crystal & symmetry & case & theory & result & observed \\
\hline
VS & P63mc & - & r2SCAN & formation energy from the elements -0.9 eV atom⁻¹ & VS (phase not stated): formation enthalpy -188 kJ/mol (298 K) \\
CsSn2Br5 & I4/mcm & [110] axis strained uniaxially by -1.5% & r2SCAN & a-axis lattice constant 8.507 Å; c-axis length 15.74 Å; D_calc 4.490 g/cm³; mean nearest-neighbour (NN) spacing 2.902 Å; distance from bromine to the closest atom in its first coordination shell 2.730 Å; longest Br bond length in the first coordination shell 3.134 Å & unstrained CsSn2Br5 (I4/mcm): a = 8.504, c = 15.299 Å (powder, 295 K, synchrotron XRD) \\
BaRh3Sn2 & P6/mmm & (11-20) in-plane biaxial strain of -2% & r2SCAN & a-axis lattice constant 6.014 Å; c-axis length 3.884 Å; D_calc 9.154 g/cm³; mean nearest-neighbour (NN) spacing 2.746 Å; distance from barium to the closest atom in its first coordination shell 3.433 Å; longest Ba bond length in the first coordination shell 3.884 Å & - \\
Ca3Cu2Zn2P4 & P-3m1 & - & PET-OMAD-S (machine-learned potential) & average volume per atom 18 Å³/atom & volume 18.71 Å³/atom (diffraction) \\
Zr2Ti5C3N4 & R3m & -1.2% biaxial strain in the (0001) plane & PBEsol & average volume per atom 10 Å³/atom & - \\
Ta4SnC2Se & P-6m2 & - & r2SCAN & average volume per atom 15 Å³/atom & - \\
Ca2AgBiTe4 & P2/m & - & LDA & formation energy from the elements -0.8 eV atom⁻¹ & - \\
MgCd5SeTe5 & P3m1 & on the lattice of MgZn5SeTe5 & HSE06 & calculated minimum direct energy gap 1.937 eV & - \\
ScHfPt4Si2 & Amm2 & - & PBEsol & calculated band gap 0.0 eV & - \\
TaWSSe3 & P-3m1 & at a pressure of 4 GPa & HSE06+D3(BJ) & DOS within ~0.4 eV of EF 0.277 states/eV per atom & - \\
Sr3MoO6 & C2/m & - & mBJ & absorption edge at α = 10 μm⁻¹ 3.761 eV; reflectance at 589 nm 12.97 %; refractive index at 589 nm 2.126; extinction coefficient k at 589 nm 0.000; refractive index at 193 nm 1.674; extinction coefficient k at 193 nm 0.003 & - \\
Mo3WS12 & Cm & - & r²SCAN+rVV10 & effective mass of electrons 1.00 m_e & - \\
Ru3Pd3Al5Sn & Cmm2 & lattice parameters set to Ru3Pd3Al5Ga values & LAK & calculated band gap 0.0 eV & - \\
Co4Ga & I4/m & (001) in-plane biaxial strain of -3.6% & LDA & DOS within ~0.2 eV of EF 1.382 states/eV per atom; spin polarization around the Fermi energy -52.38 %; maximum spin magnetic moment on a single atom 1.176 μ_B; magnetocrystalline anisotropy energy (positive for an easy axis) 0.105 meV/atom; magnetocrystalline anisotropy energy density (positive for an easy axis) 1.668 MJ/m³; orbital moment m_orb of the most strongly magnetic element 0.057 μ_B & - \\
CoPt2Cu2 & P-3m1 & [0001] axis strained uniaxially by +2.4% & LDA & DOS within ~0.2 eV of EF 0.805 states/eV per atom; spin polarization around the Fermi energy -53.76 %; maximum spin magnetic moment on a single atom 1.802 μ_B; orbital moment m_orb of the most strongly magnetic element 0.107 μ_B & - \\
MnFeCoNi & R3m & (0001) in-plane biaxial strain of +4.5% & PBEsol & (0001) out-of-plane strain -2.103 % & - \\